SnAu2 (space group I4/mmm, tetragonal); HSE12s; calculated bandgap: 0.00 eV
Mo3Zn2O8 (space group P63mc, hexagonal), manganese dopant on a zinc site (Mn_Zn) (6-fold site), sublattice concentration 1/4; HSE06 (remark: doubtful: this method may have relaxed the cell to another structure than the given one); lattice constant a: 5.721 Å; lattice parameter c: 10.58 Å; average distance from the impurity site to the 6 nearest atoms: 2.214 Å; change in average atomic volume: 0.937 %
L10 CoNi (space group P4/mmm); TM; N(E) within ~0.2 eV of EF: 0.827 states/eV per atom; Fermi velocity averaged over the Fermi surface: 3.945 10⁵ m/s; spin polarization P close to the Fermi level: -66.25 %; maximum atom-resolved spin moment: 1.767 μ_B [measured: CoNi (alloy, Fm-3m): ordered moment = 1.8 μB (for Co, neutron diffuse scattering)]
PbCdNa2O4 (space group P2/m, monoclinic), neutral sodium vacancy defect (Vac_Na) (site 2 of 2), cell size N_atoms = 32; HSE06; calculated largest energy gap near the Fermi level: 1.483 eV; calculated ε(lowest unoccupied) − ε(highest occupied): 0.024 eV; net spin magnetization integrated over the cell: 1 μ_B; maximum atom-resolved spin moment: 0.140 μ_B
CoLuH3 (space group Cmcm, orthorhombic); WC; N(E) within ~0.2 eV of EF: 0.225 states/eV per atom
2H-MoSe2, lithium dopant on a molybdenum site (Li_Mo), sublattice concentration 1/8; B1WC (remark: doubtful: the moment doesn't fit the electron count, so bands are partly filled on this k-mesh); net spin magnetization integrated over the cell: 2.5 μ_B; maximum atom-resolved spin moment: 0.424 μ_B
Zn3AuPd2 (space group P4/mmm, tetragonal); HSE06; N(E) within ~0.4 eV of EF: 0.248 states/eV per atom
ZnPt7Si2 (space group I4/mmm, tetragonal), neutral zinc-on-platinum antisite defect (Zn_Pt) (4-fold site), 30-site supercell, all Δμ = 0 relative to the elemental phases; MACE-MPA-0 (machine-learned potential); formation energy E_f: 0.98 eV
SrCaNI (space group R-3m), (11-20) surface, 7.7 Å film; HSE06; γ_surf: 0.46 J m-2
SrLiAs(010) surface (space group Pnma, orthorhombic), film 11.2 angstroms in thickness; LDA; EA: 2.33 eV
PdPt4Fe5 (space group C2/m, monoclinic), neutral palladium-on-platinum antisite defect (Pd_Pt) (next to 8 Fe and 4 Pt), cell size N_atoms = 30; PBEsol; N(E) within ~0.4 eV of EF: 0.762 states/eV per atom; spin polarization P close to the Fermi level: -35.37 %; net spin magnetization integrated over the cell: 48.39 μ_B; maximum atom-resolved spin moment: 2.936 μ_B
BiLaO2IBr (space group Imm2, orthorhombic); SevenNet-l3i5+D3(BJ) (machine-learned potential); incompressibility: 32 GPa
SnIrZr (space group P-62c, hexagonal), indium dopant on a tin site (In_Sn), sublattice concentration 1/12; r²SCAN+SOC (remark: doubtful: it includes the strain energy of another functional's geometry); energy of substitution: 0.23 eV
Pt5Fe(110) surface (space group P4/mmm, tetragonal), film 3.9 angstroms in thickness; r²SCAN; net magnetic moment μ: 0.96 μB per atom
Ni2Pd3Fe3Mn2(110) surface (space group P4mm, tetragonal), film 5.7 angstroms in thickness; PBEsol (remark: not the ground state); work function: 4.64 eV
SnIn3Sr3Ge2H3 (space group R3, rhombohedral); HSE06; calculated bandgap: 0.92 eV
Cu2Ag7(100) surface (space group C2/m, monoclinic), film 17.3 angstroms in thickness; HSE06 (remark: doubtful: it includes the strain energy of another functional's geometry); γ_surf: 1.03 J m-2
RuYP (space group P-62m, hexagonal), nickel dopant on a ruthenium site (Ni_Ru), sublattice concentration 1/9; LDA (remark: doubtful: it includes the strain energy of another functional's geometry); energy of substitution: 0.44 eV
Ru2LaMgGe2 (space group P4mm, tetragonal), neutral germanium-on-ruthenium antisite defect (Ge_Ru), cell size N_atoms = 24; r²SCAN+SOC; N(E) within ~0.4 eV of EF: 0.445 states/eV per atom
CaWO4 (space group P2/c), neutral O vacancy (4-fold site), 24-atom cell; DD-r²SCANH; calculated ε(lowest unoccupied) − ε(highest occupied): 3.099 eV
TiSnSe4 (space group P-1); r²SCAN+D3(BJ); lattice constant a: 3.677 Å; unit-cell edge length b: 6.551 Å; lattice parameter c: 12.59 Å
Ta7Ge (space group Fmmm, orthorhombic); PBEsol; N(E) within ~0.4 eV of EF: 0.948 states/eV per atom
AgH3NBr (space group P21/m), (010) surface, 14.8 Å film; r²SCAN+D3(BJ)-ATM; calculated bandgap: 2.78 eV
Mn2NiCo (space group P4/mmm, tetragonal); RPA@PBEsol (remark: doubtful: it includes the strain energy of another functional's geometry); mixing enthalpy with respect to Pm-3m NiMn and Pm-3m CoMn: -28.15 meV per atom
δ-Pd2Al3 (space group P-3m1), Ta substituting for Al (6-fold site), 1 in 27; PET-OMat-S (machine-learned potential); energy of substitution: 2.38 eV
Au3Mg4As (space group R-3m, rhombohedral), zinc dopant on a gold site (Zn_Au) (14-fold site), sublattice concentration 1/12; r²SCAN+SOC; N(E) within ~0.4 eV of EF: 0.258 states/eV per atom
2H-NbSe2, oxygen dopant on a selenium site (O_Se), sublattice concentration 1/16; PBEsol+DMFT; maximum dynamically screened moment of a d shell in the paramagnetic state: 0.306 μ_B; largest instantaneous d-electron local moment: 1.712 μ_B
BiSnPt2 (space group P-6m2, hexagonal); r²SCAN; N(E) within ~0.4 eV of EF: 0.408 states/eV per atom
stannite-type SnZnCu2S4, manganese dopant on a copper site (Mn_Cu), 25% Mn doping; PBEsol+DMFT; maximum dynamically screened moment of a d shell in the paramagnetic state: 4.740 μ_B; largest instantaneous d-electron local moment: 4.769 μ_B
D022 Al3V (space group I4/mmm, tetragonal), palladium dopant on a vanadium site (Pd_V), sublattice concentration 1/9; PBEsol; N(E) within ~0.4 eV of EF: 0.337 states/eV per atom
Pd2Si (space group P31m), Sc substituting for Pd (4-fold site), 1 in 18; HSE06 (remark: doubtful: it includes the strain energy of another functional's geometry); energy of substitution: 0.93 eV
Al10Co2NbTi (space group I4/mmm, tetragonal); PBEsol; N(E) within ~0.4 eV of EF: 0.469 states/eV per atom; mixing enthalpy with respect to P4/mmm NbCoAl5 and P4/mmm TiCoAl5: -2.368 meV per atom